tetragonal Au1 Li1 Pb8 Rh2 (P422); DFT-PBEsol; density of states within about 0.4 eV of the Fermi energy 0.503 states/eV per atom; ΔH_mix relative to RhAuPb4 (I422) and RhLiPb4 (I422) 0.904 meV/atom
trigonal Al2 N1 P1 (P3m1), with -2% equibiaxial strain parallel to (0001) in the ordered crystal's frame; PBE+D3(BJ); calculated ε(lowest unoccupied) − ε(highest occupied) 0.000 eV
Mo1 Re1 S4, neutral S vacancy (next to 2 Mo and 1 Re) in a sheet, 36-atom host supercell; DFT (LDA); thickness between the outermost atoms 3.307 Å; average outward displacement of the defect's nearest neighbors 0.097 Å; maximum displacement of a host atom from its unrelaxed position 0.288 Å
orthorhombic Al1 Ga2 P3(100) surface (Imm2), film thickness 7.7 Å; DFT-PBEsol; surface energy 0.91 J m⁻²
Bi2As2S3Te3, sheet; DFT (LDA) (remark: doubtful); ionization potential 5.96 eV
orthorhombic ordered In0.5Ga0.5P0.5As0.5 (C222), Sn dopant on a Ga site, (110) biaxial strain ε∥ = -2.4% (ordered-cell indexing), 1 of 8 sublattice sites; DFT-PBE; lattice parameter a 5.696 Å; lattice constant b 6.073 Å; lattice parameter c 11.46 Å; mean dopant-site bond length (CN = 4) 2.622 Å; relative variation of the volume per atom 1.745 %
α-cristobalite silicon(IV) oxide (P41212), neutral Cu at an interstitial site, 24-atom supercell, O-rich conditions; SevenNet-l3i5 (machine-learned potential); formation energy E_f 3.61 eV
trigonal ordered SbTe0.5Se0.5 (P3m1), S dopant on a Se site (site 1 of 3), 1 out of 12; PBE+D3(BJ); substitution energy -0.04 eV
Hg4Te3Se (P-43m), Sb substituting for Te, 16.7% Sb; rSCAN; calculated ε(lowest unoccupied) − ε(highest occupied) 0.000 eV
tetragonal Au2 Ti1(110) surface (I4/mmm), film thickness 4.8 Å; DFT-PBEsol; maximum local spin moment 0.001 μB
HfMoN2 (P-6m2); DFT (LDA); density of states within about 0.4 eV of the Fermi energy 0.291 states/eV per atom
Zr2CS MAX phase (P63/mmc), Se substituting for S, 1 in 8; DFT-r2SCAN; substitution energy 0.76 eV
InTe (Fm-3m), (001) surface, 12.6 Å film; DFT-PBE; work function φ 4.40 eV
willemite-II trisilicon tetranitride; DFT-r2SCAN; theoretical Vickers hardness (Hv, empirical model) 24.87 GPa; longitudinal acoustic velocity (polycrystalline average) 11.91 km s⁻¹; S-wave velocity of the polycrystalline material 6.875 km s⁻¹; elastic-constant Debye temperature TD 1071 K [experiment: Si3N4 (phase not stated): Vickers hardness = 1500 kgf/mm² (ceramic), longitudinal speed of sound = 10607 m/s (ceramic), transverse speed of sound = 6204 m/s, or 6.204 km/s (ceramic), Debye temperature = 1248 K]
WRu3O8 (P2/m), neutral O vacancy (site 2 of 4), 24-atom cell, from the pure elements; DFT-PBE; formation energy E_f 3.48 eV
Mg2ZnCuO4 (Pm); DFT-r2SCAN; density of states within about 0.4 eV of the Fermi energy 0.270 states/eV per atom; degree of spin polarisation around EF -88.50 %; maximum local spin moment 0.635 μB
trigonal S2 Se2 Ta1 W1 (P3m1), Bi dopant on a Ta site (next to 3 S and 3 Se), 1 out of 6; PBE+D3(BJ); lattice parameter a 3.326 Å; lattice parameter c 24.83 Å; mean dopant-site bond length (CN = 6) 2.785 Å; relative variation of the volume per atom 2.584 %
orthorhombic ordered GeS0.25Se0.75 (Pmc21), two-dimensional crystal, layer count 1; rev-vdW-DF2; ionization potential 4.74 eV
orthorhombic indium(II) selenide(001) surface (Pnnm), film thickness 8.3 Å; HSE06@PBE; electron affinity (EA) 3.94 eV [experiment: InSe (layered, R3m): electron affinity = 4.45 eV (few layers)]
rock-salt zirconium(IV) carbide, Ta dopant on a Zr site, 1 out of 16; DFT-r2SCAN; substitution energy 0.31 eV
tetragonal scandium orthotantalate(100) surface (I-4m2), film thickness 5.9 Å; DFT-PBEsol; calculated E_gap 2.25 eV
tetragonal La1 Rh1 Si3 (I4mm), Sb dopant on a Si site (5-fold site), 1 out of 15; PET-OMat-S (machine-learned potential); substitution energy 0.57 eV
rhombohedral Al2 In1 O6 Sc1 (R3); DFT (LDA); direction-averaged hole mass mh (harmonic mean) 1.635 m_e
tetragonal Au2 Y3 (P4/mbm), neutral H at an interstitial site, 30-atom supercell, Au-rich conditions; MACE-MPA-0 (machine-learned potential); formation energy E_f -0.96 eV
monoclinic Ag2 Mg1 Na5 O4 (C2), dopants on nearby sites; DFT-PBE (remark: doubtful: it includes the strain energy of another functional's geometry); binding energy Eb of the defect pair (negative for attraction) -0.135 eV
orthorhombic Cu2 O3 Sr1(100) surface (Pmmn), film thickness 6.0 Å; DFT-PBE; average nearest-neighbor distance 2.020 Å; extent of the slab's atomic coordinates along the surface normal 4.106 Å; minimum atomic pair distance r_min 1.872 Å
GaAl4Sb5 (R3m), (11-20) surface, 4.4 Å film; DFT (LDA); calculated E_gap 1.36 eV [experiment: Al0.8Ga0.2Sb (alloy, F-43m): band gap = 1.49 eV (300 K, cast ingot, p-type 8.6e17 to 2.8e18 cm-3, optical)]
orthorhombic C1 N2 Nb1 Ta2(010) surface (Amm2), film thickness 4.6 Å; DFT-PBE; density of states within about 0.2 eV of the Fermi energy 1.021 states/eV per atom
monoclinic N4 O1 S1 Ti4 (Cm); HSE03; calculated E_gap 2.55 eV
monoclinic ordered In0.625Al0.375P0.375Sb0.625 (Pm); SevenNet-l3i5 (machine-learned potential); S-wave velocity of the polycrystalline material 2.069 km s⁻¹; elastic-constant Debye temperature TD 221.6 K
L12 Ni3Fe(111) surface, film thickness 6.1 Å; WC; magnetic moment 1.27 μB/atom
4H-SiC (P63mc), neutral C interstitial, 72-atom cell, Si-rich; SevenNet-l3i5 (machine-learned potential); formation energy E_f 4.48 eV